Calculated properties

Calculations on Sn substituting for Ti (Sn_Ti) in a sheet of ordered TiCl1.5Br1.5 (on 1 of 8 sublattice sites) with DFT (PBE) yield a unit cell dimension a of 6.508 Å, a vertical height h between the lowest and highest atoms of 3.096 Å, a mean dopant-site bond length (CN = 6) of 2.858 Å and a relative change in area per atom of 4.953 %.
With DFT (PBEsol), we obtain for Y substituting for Sc (Y_Sc) in ordered Sc0.25Ga0.5Al0.25N [P-42m] (on 1 of 4 sublattice sites) a unit cell dimension a of 4.605 Å, a c of 4.536 Å, a mean dopant-site bond length (CN = 4) of 2.175 Å and a ΔV_atom/V_atom of 1.579 %.
Calculations on Ag substituting for Pd (Ag_Pd) in HfPdAl [F-43m] (25% Ag doping) with DFT (PBEsol) yield a unit cell dimension a of 6.159 Å, a mean dopant-site bond length (CN = 8) of 2.690 Å and a ΔV_atom/V_atom of 1.012 %.
Calculations on a Pt substitutional (Pt_Ag) in Ag [C2/m] (6.25% Pt doping) with DFT (PBE) yield a unit cell dimension a of 4.130 Å, a b of 4.130 Å, a c of 2.920 Å, a mean dopant-site bond length (CN = 12) of 2.903 Å and a ΔV_atom/V_atom of -1.226 %.
Calculations on ordered Hf0.2Zr0.4Ti0.4N [R3m] with DFT (PBEsol) yield a unit cell dimension a of 3.120 Å and a c of 38.21 Å.
Calculations on Hg substituting for Al (next to 8 Al, 1 Nb, 1 Ti and 2 W) in TiNbW2Al12 [Fmmm] (1 in 24) with DFT (PBEsol) yield a unit cell dimension a of 7.588 Å, a b of 7.628 Å, a c of 16.91 Å, a mean dopant-site bond length (CN = 12) of 2.826 Å and a ΔV_atom/V_atom of 0.897 %.
Calculations on Pb substituting for Li (Pb_Li) in LiH [R-3m] (-2.4% biaxial strain in the (111) plane, 1/16 doping) with DFT (PBEsol) yield a unit cell dimension a of 2.747 Å, a c of 7.412 Å, a mean dopant-site bond length (CN = 6) of 2.265 Å and a ΔV_atom/V_atom of 6.322 %.
Calculations on As substituting for N (As_N) (site 4 of 6) in In5AlN6 [P3m1] (on 1 of 24 sublattice sites) with DFT (PBE) yield a unit cell dimension a of 3.531 Å, a c of 17.33 Å, a mean dopant-site bond length (CN = 4) of 2.486 Å and a ΔV_atom/V_atom of 2.807 %.
Calculations on Zn substituting for In (Zn_In) in BiInO3 [R32] (12.5% Zn doping) with DFT (PBEsol) yield a unit cell dimension a of 5.764 Å, a c of 15.06 Å, a mean dopant-site bond length (CN = 6) of 2.196 Å and a ΔV_atom/V_atom of -1.293 %.
Calculations on orthorhombic MgSiN2 [Pna2_1] with DFT (PBEsol) yield a unit cell dimension a of 5.278 Å, a b of 6.473 Å, a c of 4.996 Å, a density of 3.129 g/cm3, an average nearest-neighbor distance of 1.827 Å and a min. internuclear distance of 1.738 Å. In the lab, it shows a = 5.272, b = 6.473, c = 4.986 Å (300 K, time-of-flight neutron powder diffraction, on the paper's own axes) and a density of 3140 kg/m³ (ceramic, 300 K).
With DFT (PBE), we obtain for ZnGeN2 [R3m] a unit cell dimension a of 3.224 Å, a c of 15.97 Å, a density of 5.753 g/cm3, an average nearest-neighbor distance of 1.892 Å and a min. internuclear distance of 1.794 Å.
Calculations on Hg substituting for In (Hg_In) (site 1 of 3) in ordered In0.5Ga0.5Sb [P1] (on 1 of 6 sublattice sites) with DFT (PBEsol) yield a unit cell dimension a of 4.434 Å, a b of 7.745 Å, a c of 11.83 Å, a mean dopant-site bond length (CN = 4) of 2.760 Å and a ΔV_atom/V_atom of -0.562 %.
Calculations on Ta2NbN3 [P-62c] with DFT (PBE) yield a unit cell dimension a of 5.229 Å, a c of 5.845 Å, a density of 11.92 g/cm3, an average nearest-neighbor distance of 2.088 Å and a min. internuclear distance of 2.043 Å.
With r2SCAN meta-GGA, we obtain for CaBi2 [Cmcm] a unit cell dimension a of 4.776 Å, a b of 17.43 Å, a c of 4.509 Å, a density of 8.107 g/cm3, an average nearest-neighbor distance of 3.267 Å and a min. internuclear distance of 3.153 Å. Experiment gives it a = 4.697, b = 17.069, c = 4.613 Å (diffraction, on the paper's own axes).
Calculations on Cu substituting for Zn (Cu_Zn) in wurtzite ZnSe (16.7% Cu doping, +2% biaxial strain in the (0001) plane) with DFT (PBEsol) yield a unit cell dimension a of 4.059 Å, a c of 6.412 Å, a mean dopant-site bond length (CN = 4) of 2.405 Å and a ΔV_atom/V_atom of -0.830 %.
Calculations on Al substituting for Cd (Al_Cd) in ordered Cd0.5Mg0.5S [P3m1] (on 1 of 9 sublattice sites) with DFT (PBEsol) yield a unit cell dimension a of 4.077 Å, a c of 6.556 Å, a mean dopant-site bond length (CN = 4) of 2.289 Å and a ΔV_atom/V_atom of -0.287 %.
With DFT (PBEsol), we obtain for CdSnSi2O7 [C2] a unit cell dimension a of 6.775 Å, a b of 8.538 Å and a c of 4.680 Å.
With DFT (PBEsol), we obtain for Fe substituting for Co (Fe_Co) (6-fold site) in YCo5 [P6/mmm] (3.33% Fe doping) a unit cell dimension a of 4.847 Å, a c of 3.896 Å, a mean dopant-site bond length (CN = 6) of 2.406 Å and a ΔV_atom/V_atom of 0.293 %.
Calculations on N substituting for O (site 2 of 5) in GeSiO4 [C2] (4.17% N) with DFT (PBE) yield a unit cell dimension a of 7.057 Å, a b of 7.974 Å, a c of 7.059 Å, a mean dopant-site bond length (CN = 2) of 1.712 Å and a ΔV_atom/V_atom of -0.657 %.
With r2SCAN meta-GGA, we obtain for Mo substituting for Hf (Mo_Hf) (next to 2 C and 4 N) in Hf2CN [P-1] (on 1 of 16 sublattice sites) a unit cell dimension a of 3.238 Å, a b of 5.595 Å, a c of 5.603 Å, a mean dopant-site bond length (CN = 6) of 2.324 Å and a ΔV_atom/V_atom of -0.788 %.
With DFT (PBEsol), we obtain for Cs2PdBr4 [P4/mmm] a unit cell dimension a of 7.680 Å and a c of 4.839 Å.
Calculations on W substituting for Zr in HfZrVN3 [P3m1] (1 in 4) with DFT (PBEsol) yield a unit cell dimension a of 3.113 Å, a c of 7.466 Å and a mean dopant-site bond length (CN = 6) of 2.226 Å.
Calculations on Ge substituting for Ga (Ge_Ga) in BaCu2Ga [R-3m] (12.5% Ge doping) with DFT (PBE) yield a unit cell dimension a of 4.333 Å, a c of 17.00 Å, a mean dopant-site bond length (CN = 6) of 2.527 Å and a ΔV_atom/V_atom of -0.377 %.
With DFT (PBE), we obtain for SiGe [P3m1] a unit cell dimension a of 3.971 Å, a c of 9.707 Å, a density of 3.785 g/cm3, an average nearest-neighbor distance of 2.407 Å and a d_min (non-H atoms only) of 2.362 Å.
Calculations on PdNi7Ge4Si4 [Pm] with r2SCAN meta-GGA yield a unit cell dimension a of 5.310 Å, a b of 6.778 Å, a c of 5.772 Å and a lattice parameter β (conventional cell) of 90.15 deg.
Calculations on ordered Sb2S1.5Se1.5 [Pm] with r²SCAN+D3(BJ) yield a unit cell dimension a of 11.33 Å, a b of 3.912 Å and a c of 11.77 Å.
With DFT (PBE), we obtain for β1-Cu3Al [Fm-3m] a unit cell dimension a of 5.854 Å, a density of 7.205 g/cm3, an average nearest-neighbor distance of 2.535 Å and a min. internuclear distance of 2.535 Å. Experiment gives it a = 5.832 Å (Fe3Al type (D0_3)).
Calculations on CoFe [Cmmm] with DFT (PBEsol) yield a unit cell dimension a of 2.782 Å, a b of 3.989 Å, a c of 3.944 Å, a density of 8.710 g/cm3, an average nearest-neighbor distance of 2.413 Å and a min. internuclear distance of 2.413 Å. Experimentally, CoFe (wairauite, Pm-3m) has a density of 8.2 g/cm³.
With DFT (PBEsol), we obtain for Al3Ta3N8 [Pm] a unit cell dimension a of 7.757 Å, a b of 3.322 Å and a c of 8.033 Å.
With DFT (PBEsol), we obtain for Mn substituting for Cu in Cu [Fm-3m] (1 in 27) a unit cell dimension a of 3.581 Å, a mean dopant-site bond length (CN = 12) of 2.541 Å and a ΔV_atom/V_atom of 0.821 %.
Calculations on In substituting for Sn (In_Sn) in ordered Sn0.2Si0.8C [P3m1] (on 1 of 4 sublattice sites) with DFT (PBE) yield a unit cell dimension a of 3.186 Å, a c of 13.23 Å, a mean dopant-site bond length (CN = 4) of 2.143 Å and a ΔV_atom/V_atom of -0.178 %.
With r2SCAN meta-GGA, we obtain for Zn substituting for Au in B2 MgAu [Pm-3m] (1 in 16) a unit cell dimension a of 3.266 Å, a mean dopant-site bond length (CN = 8) of 2.859 Å and a ΔV_atom/V_atom of -0.030 %.